First-principles data

With r2SCAN meta-GGA, we obtain for Co<sub>2</sub>Yb<sub>2</sub>SiC (Immm) an ω<sub>p</sub> of 1.73 eV, an rms Fermi velocity ⟨v_F²⟩^(1/2) of 1.17 ×10⁵ m/s, a ρ<sub>0λ</sub> product of 26.1 ×10⁻¹⁶ Ω m², a lowest free-carrier plasma energy of 0.85 eV, a maximum plasma frequency of 2.27 eV and an electrical resistivity times electron mean free path (ρ·λ) for transport along the best axis of 18.1 ×10⁻¹⁶ Ω m².
Calculations on Sc2ZrGa2 (P4/mbm) with r2SCAN meta-GGA yield an average QTAIM charge of Sc of 1.41 e, an average QTAIM charge of Zr of 0.51 e and an average QTAIM charge of Ga of -1.67 e.
Calculations on Y3Ni2 (Cmmm) with r2SCAN meta-GGA yield an average volume per atom of 22.9 A^3/atom. When Y3Ni2 (P41212) is measured, the volume is 23.09 Å³/atom (diffraction).
Calculations on BiY<sub>3</sub>O<sub>3</sub> (C2/m) with r2SCAN meta-GGA yield an E<sub>f</sub> of -3.05 eV per atom.
With r²SCAN with spin–orbit coupling, we obtain for ordered FrI₀.₇₅Cl₀.₂₅ (Cmmm) a spin-splitting energy ΔE (VB) of 0.00 meV, a valence-band spin-splitting coefficient α of 0.00 eV Å, a spin splitting Δ<sub>CB</sub> of 0.00 meV and a conduction band spin splitting parameter α<sub>c</sub> of 0.00 eV Å.
With r2SCAN meta-GGA, we obtain for GaPt<sub>3</sub>Y<sub>2</sub>Ge<sub>4</sub> (P-4m2) an ω<sub>p</sub> of 4.07 eV, an rms Fermi velocity ⟨v_F²⟩^(1/2) of 7.11 ×10⁵ m/s, a ρ<sub>0λ</sub> product of 22.6 ×10⁻¹⁶ Ω m², a lowest free-carrier plasma energy of 2.02 eV, a maximum plasma frequency of 4.78 eV and an electrical resistivity times electron mean free path (ρ·λ) for transport along the best axis of 17.0 ×10⁻¹⁶ Ω m².
With r2SCAN meta-GGA, we obtain for Ga<sub>5</sub>RhRu<sub>4</sub> (P4/mmm) a mean imaginary part of the interband dielectric function from 800 to 2500 nm of 13.
Calculations on RhNiCr<sub>2</sub> (P4/mmm) with r2SCAN meta-GGA yield a largest local spin moment inside an integration sphere of 2.71 Bohr magnetons, an average spin splitting in the highest 1 eV of occupied states of 0.132 eV, an avg. spin splitting (CBM to CBM + 1 eV) of 0.13 eV, a maximum current spin polarization of 16 % and an E(best non-AM order) − E(best AM order) of 165 meV per magnetic atom.
Calculations on ZrSrBr<sub>6</sub> (C2/m) with r²SCAN+rVV10 yield an E<sub>f</sub> of -1.86 eV per atom.
With r2SCAN meta-GGA, we obtain for the 193Ir Mössbauer spectrum of Y3Mg2Ir2PdZn (Amm2) a δ(Ir) relative to metallic Ir of 2.14 mm/s.
With r²SCAN+U shifted to the HSE06 gap, we obtain for CoTlCs<sub>2</sub>F<sub>6</sub> (Immm) a refractive index n (λ → ∞) of 1.70, a high-frequency relative permittivity of 2.90, a n at 589 nm of 1.76, an absorption threshold for vertical transitions at α = 1 μm⁻¹ of 2.68 eV, a computed onset–gap separation (E<sub>onset</sub> − E<sub>gap</sub>) of 0.03 eV and an absorption threshold for vertical transitions at α = 10 μm⁻¹ of 3.83 eV.
Calculations on Pt<sub>5</sub>TaMg<sub>4</sub> (P4/mmm) with r2SCAN meta-GGA (remark: metallic, and in good metals electrons carry most of the heat) yield a B/G of 2.09, a longitudinal sound velocity v<sub>L</sub> of 4.32 km/s, a v<sub>t</sub> of 2.33 km/s, a mean acoustic wave velocity of 2.61 km/s, a T<sub>Debye</sub> of 310 K and a minimum lattice thermal conductivity of 0.80 W m-1 K-1.
Calculations on Np<sub>3</sub>KCs<sub>2</sub>O<sub>12</sub> (R-3m) with r2SCAN meta-GGA yield an absolute value of eQV_zz/h at the potassium nucleus of 1.62 MHz, a maximum potassium nuclear quadrupole resonance (NQR) frequency of 0.810 MHz, an EFG tensor eigenvalue V<sub>zz</sub> for Np of 111 ×10²¹ V/m² and an EFG asymmetry parameter η at the Np site of 0.16.
With r2SCAN meta-GGA, we obtain for Ni<sub>3</sub>MnSc<sub>2</sub> (P6<sub>3</sub>/mmc) a computed band gap E<sub>g</sub> of 0.00 eV.
With r2SCAN meta-GGA, we obtain for AuCo<sub>2</sub>Hf<sub>3</sub> (P4/mmm) a n(Hf 5d) per atom summed over filled states of 3.2, a centre of gravity of the occupied Hf 5d states with respect to the Fermi energy of -2.61 eV, a n(Co 3d) per atom summed over filled states of 7.7, a centre of gravity of the occupied Co 3d states with respect to the Fermi energy of -2.66 eV, a n(Au 5d) per atom summed over filled states of 9.5 and a centre of gravity of the occupied Au 5d states with respect to the Fermi energy of -5.54 eV.
Calculations on LuCs<sub>2</sub>F<sub>5</sub> (C2/m) with r2SCAN meta-GGA yield a bandgap (r2SCAN, SOC not included) of 6.61 eV.
With r2SCAN meta-GGA, we obtain for CaLiGe<sub>2</sub> (Pnma) a n(Ge 4s) per atom summed over filled states of 1.5, a centre of gravity of the occupied Ge 4s states with respect to the Fermi energy of -8.40 eV, a n(Ge 4p) per atom summed over filled states of 3.4 and a centre of gravity of the occupied Ge 4p states with respect to the Fermi energy of -2.46 eV.
Calculations on V<sub>2</sub>CuSe<sub>2</sub>S<sub>2</sub> (F-43m) with r2SCAN meta-GGA yield a shear elastic modulus of 37.8 GPa, an elastic modulus of 99.6 GPa, a negative ratio of transverse to axial strain of 0.32, a volumetric mass density of 5.01 g/cm³, a bulk modulus under hydrostatic loading of 90.6 GPa and an elastic anisotropy index Aᵁ of 0.15.
Calculations on VCaP<sub>2</sub>O<sub>7</sub> (P2<sub>1</sub>/c) with HSE06 hybrid DFT yield a largest sphere-integrated V moment magnitude of 2.28 Bohr magnetons.
With r2SCAN meta-GGA, we obtain for BaLiGe<sub>2</sub> (Pnma) an average QTAIM charge of Li of 0.86 e, an average QTAIM charge of Ba of 1.24 e and an average QTAIM charge of Ge of -1.05 e.
Calculations on Ag1 Br6 Hg1 U1 (P3̄1c, trigonal) with r²SCAN+rVV10 yield a largest local spin moment inside an integration sphere of 2.55 Bohr magnetons.
With r2SCAN meta-GGA, we obtain for Ta<sub>2</sub>Hg<sub>2</sub>F<sub>11</sub> (C2/c) an energy spacing of the two uppermost valence bands of 1.21 eV.
Calculations on CsRbNaSb (P-3m1) with r²SCAN+rVV10 shifted to the HSE06 gap yield a refractive index n (λ → ∞) of 2.57, a high-frequency relative permittivity of 6.62, a n at 589 nm of 3.11, an optical anisotropy Δn in the long-wavelength limit of 0.077, a double refraction for 589 nm light of 0.065 and an absorption threshold for vertical transitions at α = 1 μm⁻¹ of 1.24 eV.
Calculations on PuCoPb<sub>2</sub>O<sub>6</sub> (C2/m) with r²SCAN+U yield a convex hull distance ΔE<sub>hull</sub> of 99 meV/atom, a volumetric mass density of 9.65 g/cm³ and a DFT+SOC formation energy of -1.877 eV per atom.